Calculated properties

| Crystal | Symmetry | System | measured | Functional | Remark | Result |
|---|---|---|---|---|---|---|
| Na3AlP2 | C2/c, No. 15 | biaxially strained by -1.5% in the (001) plane | - | GLLB-SC | doubtful | harmonic average of the effective mass of holes over crystal directions 1.715 m_0 |
| Cd3S2Se | P3m1, No. 156 | - | - | HSE06 | - | calculated direct band gap 1.806 eV |
| Hg3ZnTe4 | P-4m2 | - | - | Stillinger-Weber (force field) | - | lowest zone-center optical phonon frequency (negative if imaginary) 35.20 1/cm |
| ZnLa4HgSe8 | I-4, No. 82 | - | - | PBE | - | effective mass of electrons 0.38 m_0 |
| ZrTi7N4 | Cm, No. 8 | biaxially strained by -2% in the (001) plane | - | GFN1-xTB (tight binding) | doubtful: it relaxed to a cell whose proportions differ from the given one's by over 8% | energy relative to the unstrained structure 9.877 meV per atom; direction-averaged in-plane stress σ_ip (positive for tension) -7.223 GPa |
| SiGe | P3m1 | - | Si0.5Ge0.5 (alloy, amorphous): optical gap = 1.43 eV (film, hydrogenated a-Si,Ge:H, about 50 at.% Ge, magnetron sputtered, Tauc plot) | PBE | - | calculated VBM–CBM gap 0.47 eV |
| orthorhombic lanthanum manganese oxide | - | biaxially strained by -1.6% in the (001) plane | - | r2SCAN | - | net magnetic moment μ 0.80 Bohr magnetons per atom |
| WHfO4 | Cmmm, No. 65 | biaxially strained by -1.2% in the (001) plane | - | MACE-MPA-0 (machine-learned potential) | doubtful: it relaxed to a cell whose proportions differ from the given one's by over 8% | cell volume per atom 12.5 Å^3/atom |
| PdGe (palladium monogermanide) | F-43m, No. 216 | - | PdGe (Pnma): volume = 15.75 Å³/atom (diffraction) | PET-OMat-S (machine-learned potential) | - | cell volume per atom 22.5 Å^3/atom |
| Mg2GeO4 (magnesium orthogermanate) | P-3m1, No. 164 | - | Mg2GeO4 (spinel, Fd-3m): optical gap = 5.1 eV (film, spectroscopic ellipsometry) | r2SCAN | - | calculated VBM–CBM gap 4.22 eV |
| WC-type molybdenum monophosphide | - | - | band gap = 0 eV (a metal, no gap) | PBE+SOC | - | calculated VBM–CBM gap 0.00 eV |
| SnPtS2Se2 | C2/m, No. 12 | - | - | PBE+D3(BJ) | - | formation energy -0.46 eV/atom |
| CsCl-type IrAl | - | - | - | CHGNet 0.3.0 (machine-learned potential) | - | bulk modulus 224 GPa |
| In3GaTe4 | Pm, No. 6 | - | - | PET-MAD-S 1.6+D3(BJ) (machine-learned potential) | - | Hill shear modulus 14.53 GPa; Young's modulus E in the Hill approximation 36.67 GPa; VRH Poisson's ratio 0.262 |
| tetragonal barium metatitanate | - | uniaxially strained by +1% along [001] | unstrained BaTiO3 (P4mm): band gap = 3.4 eV | PW91 | - | calculated VBM–CBM gap 1.86 eV |
| MgGePBi | R3m, No. 160 | at 4 GPa | - | PBE | - | average Fermi velocity 8.658 10⁵ m/s |